Crystal; Space group; System; Method; Remark; Result; lab value
ZnSiPSb; Pmm2; -; revPBE; doubtful; density of states N(E) averaged over approximately EF ± 0.2 eV 0.156 states/eV per atom; -
IrCuAl2; P6_3mc; +1.2% [1-100] uniaxial strain; DFT (PBEsol); -; "density of states N(E) averaged over approximately EF ± 0.2 eV 0.412 states/eV per atom; ΔE vs. the undeformed cell 1.365 meV atom⁻¹; axial stress under uniaxial loading (tensile positive) 2.479 GPa"; -
Pb2ZrNbO6; P4/mmm; +1.5% uniaxial strain along [110]; DFT (PBEsol); -; "density of states N(E) averaged over approximately EF ± 0.2 eV 0.329 states/eV per atom; ΔE vs. the undeformed cell 1.388 meV atom⁻¹; axial stress under uniaxial loading (tensile positive) 2.202 GPa"; -
titanium disulfide; P-3m1; ε = +2.4% along [1-100], all other strain components zero; DFT-LDA; doubtful; density of states N(E) averaged over approximately EF ± 0.2 eV 0.196 states/eV per atom; -
ordered Hf0.4Ti0.6N; Immm; ε_biax = +1.5% in the (010) plane; DFT (PBEsol); -; "density of states N(E) averaged over approximately EF ± 0.2 eV 0.371 states/eV per atom; ΔE vs. the undeformed cell 8.990 meV atom⁻¹; mean in-plane stress (negative in compression) 9.346 GPa"; -
MgCoPCl; I-4m2; -; DFT (PBE); "not the ground state; doubtful"; "density of states N(E) averaged over approximately EF ± 0.2 eV 0.452 states/eV per atom; electron spin polarization in an energy window around EF -11.15 %"; -
Re3B; Cmcm; -; DFT (r2SCAN); -; density of states N(E) averaged over approximately EF ± 0.2 eV 0.526 states/eV per atom; -
B2 ruthenium aluminide; -; -; AM05; -; "density of states N(E) averaged over approximately EF ± 0.2 eV 0.776 states/eV per atom; mean Fermi velocity ⟨vF⟩ 5.699 10⁵ m/s; G_Hill 118.8 GPa; aggregate Young's modulus Y (VRH) 302.5 GPa; elastic tensor component C11 342.9 GPa; elastic tensor component C12 162.8 GPa"; shear modulus 106 GPa (polycrystal, experimental column of Table 8), Young's modulus 271 GPa (polycrystal, experimental column of Table 8)
Pb2Ge; Fm-3m; -; DFT (PBE); -; "density of states N(E) averaged over approximately EF ± 0.2 eV 0.290 states/eV per atom; mean Fermi velocity ⟨vF⟩ 7.421 10⁵ m/s"; -
Ag6ZnSi; Pmm2; +2.25% (001) biaxial strain, out-of-plane dimension fixed; DFT (r2SCAN); -; "density of states N(E) averaged over approximately EF ± 0.2 eV 0.240 states/eV per atom; ΔE vs. the undeformed cell 11.25 meV atom⁻¹; mean in-plane stress (negative in compression) 4.486 GPa"; -
PdSiC; F-43m; same cell size and shape as NiSiC; DFT (PBEsol); -; "density of states N(E) averaged over approximately EF ± 0.2 eV 0.327 states/eV per atom; mean Fermi velocity ⟨vF⟩ 5.311 10⁵ m/s"; -
Ni3Ag3Sn2; Pm; -; DFT (PBEsol); -; density of states N(E) averaged over approximately EF ± 0.2 eV 0.558 states/eV per atom; -
Fe2PtNiB2; Fmm2; -; DFT (PBE); -; "density of states N(E) averaged over approximately EF ± 0.2 eV 0.703 states/eV per atom; electron spin polarization in an energy window around EF -29.83 %; maximum spin magnetic moment on a single atom 2.150 μB"; -
Ag2PbGeS4; C2/m; -; revPBE; -; density of states N(E) averaged over approximately EF ± 0.2 eV 0.314 states/eV per atom; -
ordered In0.5Ga0.5P0.5Sb0.5; P3m1; ε_biax = +1% in the (0001) plane; DFT (PBE); -; "density of states N(E) averaged over approximately EF ± 0.2 eV 0.147 states/eV per atom; ΔE vs. the undeformed cell 1.707 meV atom⁻¹; mean in-plane stress (negative in compression) 0.929 GPa; mean Fermi velocity ⟨vF⟩ 3.109 10⁵ m/s"; -
La2CoNiSe6; R-3; +3% shear, axes [1-100] and [0001]; DFT (PBE); -; "density of states N(E) averaged over approximately EF ± 0.2 eV 0.595 states/eV per atom; electron spin polarization in an energy window around EF -13.18 %; maximum spin magnetic moment on a single atom 0.381 μB; ΔE vs. the undeformed cell 0.949 meV atom⁻¹; shear stress τ 0.470 GPa"; -